Simulation summary

We ran optPBE-vdW on Na2TlPBr6 [R-3] and found that its lowest optical phonon at the zone centre (negative if imaginary) is 29.34 cm⁻¹.
When ordered Cd0.5Zn0.5SiSb0.5P1.5 [P1] is calculated with hybrid DFT (HSE06) (remark: without LO-TO splitting), the highest zone-center phonon is 480 cm⁻¹.
When CoPt4 [I4/mmm] is calculated with DFT (r2SCAN), the lattice constant a is 2.731 Å, the lattice constant c is 19.47 Å, the density is 19.19 g/cm³, the mean distance to the nearest neighbour is 2.669 Å and the mean distance from Co to its 12 nearest neighbours is 2.663 Å.
We ran DFT (r2SCAN) on MnGa [Cmcm] and found that its magnetic moment is 1.68 μB per atom.
When BaYAgSSe2 [Cmcm] is calculated with DFT (PBEsol), the formation energy is -1.65 eV per atom.
When Zr5Co [P4/mmm] ([100], [001] shear strain component = +3%) is calculated with DFT (PBEsol) (remark: without LO-TO splitting), the highest zone-center phonon is 208 cm⁻¹.
We ran PET-MAD-S 1.6 (machine-learned potential) on Zr2AgCu [P4mm] and found that its shear modulus (Hill average) is 44.95 GPa, its Young's modulus (Hill average) is 117.5 GPa, its elastic constant C11 is 136.0 GPa, its elastic constant C12 is 89.38 GPa, its elastic constant C13 is 76.45 GPa and its elastic constant C33 is 156.3 GPa.
We ran DFT (PBEsol) on InScCu4 [F-43m] and found that its formation energy is -0.30 eV per atom.
We ran DFT (r2SCAN) on Co7Au [Fm-3m] and found that its volume is 11.8 Å³ per atom.
We ran DFT (PBEsol) on Sr2CuO3 [Immm] (uniaxial strain ε = +1% along [001]) and found that its lowest optical phonon at the zone centre (negative if imaginary) is 117.5 cm⁻¹.
When Ba10CaLa [I4/mmm] is calculated with DFT (r2SCAN) (remark: without LO-TO splitting), the highest zone-center phonon is 106 cm⁻¹.
When FrAu3S2 [P-3m1] (on the lattice of FrAg3S2) is calculated with DFT (r2SCAN) (remark: without LO-TO splitting), the highest zone-center phonon is 340 cm⁻¹.
When GaAl2BP4 [Pmm2] is calculated with DFT (PBEsol), the volume is 17.9 Å³ per atom.
We ran MACE-MPA-0 (machine-learned potential) on SnCN2 [P63/mmc] and found that its volume is 16.7 Å³ per atom.
When CeFeGe3 [I4mm] (at 7.5 GPa) is calculated with hybrid DFT (HSE06), the calculated band gap is 0.00 eV. Experiment gives CeFeGe3 (BaNiSn3 type, I4mm) at ambient pressure a band gap of 0 eV (a metal, no gap).
We ran PBEsol+SOC on SrAl2S4 [I422] and found that its elastic constant C33 is 127.0 GPa, its elastic constant C44 is 25.09 GPa, its Poisson's ratio (Hill average) is 0.241, its longitudinal speed of sound in a polycrystal is 5.098 km/s, its transverse speed of sound in a polycrystal is 2.980 km/s and its elastic Debye temperature is 347.2 K.
We ran vdW-DF-cx on CaAlF6 [Fm-3m] and found that its Poisson's ratio (Hill average) is 0.340.
We ran PET-OMat-S+D3(BJ) (machine-learned potential) on SBr [Aea2] (remark: doubtful: it relaxed to a cell whose proportions differ from the given one's by over 8%) and found that its volume is 28.5 Å³ per atom. Experimentally, it has a volume of 30.02 Å³/atom (diffraction).
When PtAu3 [P4/mmm] (on the lattice of NiAu3) is calculated with MACE-MPA-0 (machine-learned potential) (remark: without LO-TO splitting), the highest zone-center phonon is 181 cm⁻¹.
When CaF2 [Fm-3m] is calculated with HSE06+BSE, the binding energy of the lowest direct exciton is 1.395 eV and the refractive index at 589 nm with excitons is 1.504. In the lab, it shows an exciton binding energy of 1 eV (single crystal, from exciton peak to conduction band bottom, spectra accuracy about 0.6 eV, X-ray emission/quantum yield spectra) and a refractive index of 1.434 (fluorite, visible light).
When CaCu2SiS4 [I-42m] is calculated with DFT-LDA, the elastic Debye temperature is 268.4 K.
When CsN3 [R-3m] is calculated with PET-MAD-S 1.6 (machine-learned potential), the volume is 27.9 Å³ per atom.
We ran PBEsol+D3(BJ) on In7P2Sb5 [R3m] (remark: doubtful: it includes the strain energy of another functional's geometry) and found that its formation energy is 0.02 eV per atom.
We ran DFT-LDA on HfTa5N6 [P-6m2] and found that its density of states within about 0.4 eV of the Fermi level is 0.211 states/eV per atom.